Computed values

Compound  Symmetry  Theory  Remark  Result  measured
intermetallic BaPd5  P6/mmm, hexagonal  r²SCAN  -  ΔEf -0.4 eV atom⁻¹  -
intermetallic Mg14ZrAl  Amm2, orthorhombic  r²SCAN  -  compression modulus 46 GPa  -
Pb2Mo(PO4)(P2O7)  P21/c, monoclinic  r2SCAN+U shifted to the HSE06 gap  -  n(0) 1.91; electronic contribution to the dielectric constant 3.64; refractive index at 589 nm 1.95; long-wavelength birefringence 0.030; Δn(589 nm) 0.033; νd 31  -
intermetallic Ba2Zn2In  Immm, orthorhombic  r²SCAN  -  plasma frequency 3.51 eV; root-mean-square Fermi velocity 4.57 ×10⁵ m/s; product of resistivity and mean free path 19.5 ×10⁻¹⁶ Ω m²; smallest principal plasma frequency 1.95 eV; ħω_p (max) 4.32 eV; ρ × λ (best axis) 12.9 ×10⁻¹⁶ Ω m²  -
calcium copper gallium germanide (Ca2Cu4GaGe3)  P-4m2, tetragonal  r²SCAN  -  interband part of Im ε(ω) at a photon energy of 0.5 eV 57; interband part of Im ε(ω) at a photon energy of 0.75 eV 36; interband part of Im ε(ω) at a photon energy of 1 eV 20; interband part of Im ε(ω) at a photon energy of 1.25 eV 17; interband part of Im ε(ω) at a photon energy of 1.5 eV 16; interband part of Im ε(ω) at a photon energy of 2 eV 12  -
La(SeO3)F  P-1, triclinic  r2SCAN shifted to the HSE06 gap  -  refractive index at 589 nm for light polarized at 20° to a 1.60; refractive index at 589 nm at 9° to the c axis 1.73; principal refractive index at 589 nm (11° from b) 1.78  -
intermetallic Pd14PtAg  Amm2, orthorhombic  r²SCAN  -  average Pd Bader charge 0.00 e; average Pt Bader charge -0.25 e; average Ag Bader charge 0.19 e  -
strontium gold germanide (Sr3Au4Ge4)  Immm, orthorhombic  r²SCAN  -  volume-specific absorption cross-section σ_abs/V of a small sphere in H₂O (400–700 nm) 27 μm²/μm³; volume-specific absorption cross-section σ_abs/V of a small sphere in H₂O (700–1350 nm) 5.4 μm²/μm³  -
beta-UO2(SO4)  P21/c, monoclinic  r²SCAN  -  me* (DOS) 45 m0; 300 K effective density of conduction-band states NC 7.7e+21 cm⁻³; energy of the next conduction band above the lowest one 0.00 eV; effective mass of holes 6.8 m0; mh* (DOS) 7.7 m0; valence-band effective DOS at 300 K 5.3e+20 cm⁻³  -
strontium chromium oxide (Sr2CrO4)  Pnma, orthorhombic  HSE06  -  computed bandgap 3.1 eV  Sr2CrO4 (I4/mmm): band gap 0.3 eV (film, in-plane optical conductivity)
Y2Ir5Ga4  Fmmm  r²SCAN  -  worst-axis ρ0λ 50.4 ×10⁻¹⁶ Ω m²  -
intermetallic Y2AgGa8  P4/mmm, tetragonal  r²SCAN  -  width of the energy range where the principal components of Re ε differ in sign 0.00 eV; ⟨ε2^inter⟩ (800–2500 nm) 53  -
intermetallic SrLaNi2Sn4  Amm2, orthorhombic  r²SCAN  -  wavelength at the reflectance minimum 500 nm; dip reflectance 42 %  -
palladium silver silicide (Pd2AgSi4)  R-3m, rhombohedral  r²SCAN  -  minimum palladium–silicon bond distance d_min 2.43 Å; minimum palladium–silver bond distance d_min 2.67 Å  -
strontium ytterbium iridium oxide (Sr3YbIrO6)  R-3c, rhombohedral  HSE06  -  computed lowest direct bandgap 2.95 eV  -
intermetallic YHf2Rh2  I4/mmm, tetragonal  r²SCAN  -  total DOS at the Fermi energy calculated with SOC 0.93 per eV per atom; cohesive energy per atom with spin-orbit coupling (SOC) 6.03 eV atom⁻¹  -
intermetallic MoZn3  P63/mmc, hexagonal  r²SCAN  -  ΔEf 0.0 eV atom⁻¹  -
intermetallic ScMgRu4Ga2  P4/mmm, tetragonal  r²SCAN  -  Sc-3d N(EF) per eV per Sc atom 0.39; Ru-4d N(EF) per eV per Ru atom 1.48; Ga-4s N(EF) per eV per Ga atom 0.11; Ga-4p N(EF) per eV per Ga atom 0.30  -
silver gold indium sulfide (AgAuIn2S4)  I-42m, tetragonal  r2SCAN+rVV10  -  silver 4d occupation number per atom 9.8; centroid of the occupied Ag 4d PDOS (E_VBM = 0) -3.36 eV; gold 5d occupation number per atom 9.7; centroid of the occupied Au 5d PDOS (E_VBM = 0) -3.06 eV; indium 5s occupation number per atom 1.0; centroid of the occupied In 5s PDOS (E_VBM = 0) -7.07 eV  -
Y4ZnInAl2  R-3m  r²SCAN  metallic, and in good metals electrons carry most of the heat  ratio of bulk to shear moduli (K/G) 1.71; longitudinal wave velocity 4.76 km/s; shear-wave speed cs 2.73 km/s; mean sound velocity vm 3.03 km/s; Debye temperature 313 K; minimum lattice thermal conductivity κ_min 0.68 W/(m·K)  -
C4H4BrCuO4PS  P21/c  r2SCAN+rVV10  -  EFG Vzz (Cu) -12.2 ×10²¹ V/m²; asymmetry parameter of the electric field gradient at Cu 0.49; unsigned quadrupole coupling constant (QCC) of Cu 65.0 MHz; highest-frequency Cu NQR line 33.8 MHz; EFG Vzz (P) -0.81 ×10²¹ V/m²; asymmetry parameter of the electric field gradient at P 0.65  -
YIn2F4  I4/mmm  r²SCAN  -  fluorine 2p occupation number per atom 5.6; band center ε_2p − EF of occupied F states -5.95 eV  -
Ca2TiPt3Si4  P-4m2  r²SCAN  -  bare Drude plasma energy 3.67 eV; minimum unscreened plasma energy over polarizations 1.93 eV; lowest bulk plasmon energy 17.28 eV; −Re(ε)/Im(ε) at a wavelength of 633 nm 0.13; fraction of incident sunlight absorbed by an opaque specimen 42 %; visible light transmittance of a 10 nm film 24 %  -
CH3Cl3Sn  Pnma  r2SCAN+rVV10 shifted to the HSE06 gap  -  energy at which direct absorption first reaches 1 per micrometre 5.10 eV; computed onset energy in excess of the band gap Eg 0.02 eV; energy at which direct absorption first reaches 10 per micrometre 5.58 eV; absorption coefficient at 589 nm from direct transitions 0.00 per μm; theoretical maximum power conversion efficiency of a 0.5 μm thick solar cell from direct absorption 0.0 %  -